DFT results

Within DFT-PBEsol, TlGa3Al2As6 (P3m1) is found to have a polycrystalline shear modulus in the Voigt-Reuss-Hill approximation of 34.47 GPa, an E_Hill of 87.72 GPa, a C11 of 113.3 GPa, a C12 of 44.31 GPa, a C13 of 32.07 GPa and a C33 of 135.4 GPa. PbHfO3 (R3m) was studied in DFT (r2SCAN), where its average volume per atom equals 14.2 A^3/atom. Measurements on PbHfO3 (Pbam) find a volume of 13.97 Å³/atom (diffraction). Within r2SCAN+D3(BJ)-ATM, Rb3CuI2 (Immm) (+1.5% biaxial strain in the (001) plane) is found to have a calculated direct band gap of 2.671 eV. Within DFT (r2SCAN), BaLaHf2O5 (P4/mmm) is found to have a ρ of 8.732 g/cc, a mean nearest-neighbour distance of 2.260 Å, a lattice parameter a of 4.169 Å, a c-axis length of 7.805 Å and a ⟨dNN⟩ (Hf site, 5-fold coordination) of 2.095 Å. Within r2SCAN+D3(BJ), AuPS2 (Pm) (+1% biaxial strain in the (100) plane) (remark: without LO-TO splitting) is found to have a maximum zone-center phonon frequency (no LO-TO splitting) of 589 cm^-1. BaLaZn2Sn2 (P-3m1) was studied in hybrid DFT (HSE06), where its C33 equals 63.25 GPa, its C44 equals 31.72 GPa, its ν_VRH equals 0.216, its isotropic aggregate VP equals 3.896 km/s, its transverse acoustic velocity vT in polycrystalline form equals 2.345 km/s and its elastic Debye temperature θD equals 251.0 K. Within HISS, MgPb2Zn2Se5 (I-4m2) (remark: doubtful) is found to have a hole effective mass (harmonic mean over directions) of 0.756 m0. Within r2SCAN+rVV10, ZrRuCl6 (P31m) is found to have a formation energy per atom of -1.61 eV atom⁻¹. Zr3C (Immm) was studied in SevenNet-0 (machine-learned potential), where its formation energy per atom equals -0.47 eV atom⁻¹. bismuth oxysulfide (Bi2O2S) (P-3m1) (+2% biaxial strain in the (0001) plane) was studied in AM05, where its strain energy equals 6.268 meV per atom and its average in-plane normal stress (+ tensile, − compressive) equals 2.762 GPa. Within hybrid DFT (HSE06), MgPbF6 (R-3) (remark: doubtful: it includes the strain energy of another functional's geometry) is found to have a formation energy per atom of -2.61 eV atom⁻¹. zinc-blende gallium arsenide (F-43m) (+3.6% uniaxial strain along [111], other dimensions held) was studied in MS2, where its calculated energy gap equals 0.46 eV. As measured, unstrained GaAs (zincblende, F-43m) has a band gap of 1.5 eV. Within DFT (r2SCAN), Sn2GeSi5 (P3m1) (-0.8% biaxial strain in the (0001) plane) is found to have a density of electronic states g(E) within roughly 0.2 eV on either side of the Fermi level of 0.068 states/eV per atom, a strain energy of 1.687 meV per atom and an average in-plane normal stress (+ tensile, − compressive) of -1.412 GPa. HfSn2GeO8 (Immm) was studied in DFT-PBEsol, where its hole effective mass (harmonic mean over directions) equals 1.597 m0, its polycrystalline shear modulus in the Voigt-Reuss-Hill approximation equals 92.95 GPa, its E_Hill equals 241.6 GPa, its ν_VRH equals 0.300 and its isotropic aggregate VP equals 6.650 km/s. Within DD-RSH-CAM, NaBa2AgBr6 (R3) is found to have a calculated direct band gap of 6.114 eV. anatase-type zirconia (+2.4% biaxial strain in the (110) plane, other dimensions held) was studied in DFT (r2SCAN), where its mean nearest-neighbour distance equals 2.106 Å, its shortest O–neighbor distance in the first coordination shell equals 2.106 Å and its longest O–X distance (X = first-shell neighbor) equals 2.185 Å.